MnS (R-3m) by vdW-DF-cx → maximum site-projected spin moment 4.076 μ_B [lab value: MnS (α, Fm-3m): ordered moment = 5 μB (for Mn, 4.2 K)]
RuFeAl2 (P4/mmm), at 2 GPa by optB86b-vdW (remark: doubtful) → maximum site-projected spin moment 0.788 μ_B
SrMn2As2 (P-3m1), spins alternating (11-20) planes by LDA → maximum site-projected spin moment 2.174 μ_B, ΔE vs. FM start 16.60 meV per Mn atom [lab value: SrMn2As2 (trigonal CaAl2Si2-type, P-3m1): ordered moment = 3.6 μB (for Mn, neutron diffraction)]
rhombohedral Mg2GeCoO4 (R3m, rhombohedral) by HSE06 → maximum site-projected spin moment 2.629 μ_B
monoclinic NiV2P2O10 (P21/c, monoclinic) by PBE+U → maximum site-projected spin moment 1.800 μ_B
orthorhombic cadmium cobalt gallium oxide CdCoGaO4 (Pnma, orthorhombic) by r2SCAN → maximum site-projected spin moment 0.000 μ_B
copper difluoride (CuF2), 2D form by PBEsol → maximum site-projected spin moment 0.000 μ_B
CdMn2ZnSe4 (Pm), +3% biaxial strain in the (100) plane by AM05+U → maximum site-projected spin moment 4.525 μ_B
tetragonal rubidium potassium manganese fluoride RbKMnF4 (I4mm, tetragonal) by HSE06 → maximum site-projected spin moment 4.633 μ_B
orthorhombic calcium scandium manganese oxide CaScMn2O6 (Pmn21, orthorhombic) by PBE+U → maximum site-projected spin moment 3.630 μ_B
cubic MoOS (F-43m, cubic), shear strain of +1.8% between the [001] and [110] directions by LDA → maximum site-projected spin moment 1.615 μ_B
tetragonal intermetallic Mn2Au3Ni3 (P-4m2, tetragonal) by PBEsol → maximum site-projected spin moment 3.838 μ_B
tetragonal niobium iron rhodium carbide Nb5FeRh10C4 (P4/m, tetragonal) by PBE → maximum site-projected spin moment 2.970 μ_B
tetragonal Co3BGe (I4/mcm, tetragonal) by PBE → maximum site-projected spin moment 0.810 μ_B
orthorhombic europium iron cobalt germanide EuFe4Co2Ge6 (Cmcm, orthorhombic) by PBE+U → maximum site-projected spin moment 6.700 μ_B
monoclinic iron thiophosphate (FePS3) (C2/m, monoclinic), +2.25% (001) biaxial strain, out-of-plane dimension fixed by rVV10 → maximum site-projected spin moment 3.369 μ_B, strain energy per atom 8.766 meV/atom, average in-plane stress (tensile positive) 3.027 GPa [lab value: unstrained FePS3 (monoclinic layered, C2/m): ordered moment = 4.52 μB (single crystal, for Fe, 2 K, single-crystal neutron diffraction)]
MnWO4 (P2/c), spins ferromagnetic by LDA (VWN)+U → maximum site-projected spin moment 4.301 μ_B [lab value: MnWO4 (wolframite, monoclinic P2/c): ordered moment = 4.5 μB (for Mn, 9 K, neutron diffraction)]
monoclinic lithium cobalt fluoride LiCoF4 (P21/c, monoclinic), under uniaxial strain of -1% in the [100] direction by PBE0 (remark: not the ground state) → maximum site-projected spin moment 3.171 μ_B [lab value: LiCoF4 (P21/c): ordered moment = 3.62 μB (for Co, at 2 K, by neutron diffraction, on a powder)]
monoclinic intermetallic Rh11Co4Zn (P2/m, monoclinic) by PBE → maximum site-projected spin moment 1.020 μ_B
Mn2STe (P-6m2) by HSE06 → maximum site-projected spin moment 4.349 μ_B
rhombohedral lithium manganese vanadium oxide Li2MnV3O8 (R3m, rhombohedral) by WC → maximum site-projected spin moment 3.640 μ_B
orthorhombic manganese cobalt nickel carbide MnCo2NiC2 (C222, orthorhombic) by PBE → maximum site-projected spin moment 3.850 μ_B
monoclinic H2FeSeO5 (C2/c, monoclinic) by PBE → maximum site-projected spin moment 3.530 μ_B
Rb2LiFeF6 (P-3m1) by PBE+U → maximum site-projected spin moment 4.263 μ_B
hexagonal KMnCO3F (P-6m2, hexagonal) by LDA (remark: not the ground state) → maximum site-projected spin moment 4.508 μ_B
rhombohedral RbV3O6F (R-3, rhombohedral) by r2SCAN → maximum site-projected spin moment 1.110 μ_B
monoclinic CdMnSSe (Cm, monoclinic), -1.5% (001) biaxial strain by optB88-vdW → maximum site-projected spin moment 4.496 μ_B, strain energy per atom 2.194 meV/atom, average in-plane stress (tensile positive) -0.888 GPa
trigonal lithium barium nickel fluoride LiBaNiF6 (P-31c, trigonal) by PBE+U → maximum site-projected spin moment 2.330 μ_B
trigonal zinc vanadium oxide Zn2V3O8 (P31c, trigonal) by PBE+U → maximum site-projected spin moment 1.030 μ_B
rhombohedral bismuth iron aluminum oxide Bi2FeAlO6 (R3, rhombohedral), +0.75% (0001) biaxial strain by LDA → maximum site-projected spin moment 4.085 μ_B
trigonal sodium titanium vanadium fluoride Na6TiV2F18 (P-3m1, trigonal) by r2SCAN → maximum site-projected spin moment 0.970 μ_B
rhombohedral cesium manganese nickel fluoride Cs4Mn3NiF12 (R-3m, rhombohedral) by r2SCAN → maximum site-projected spin moment 4.610 μ_B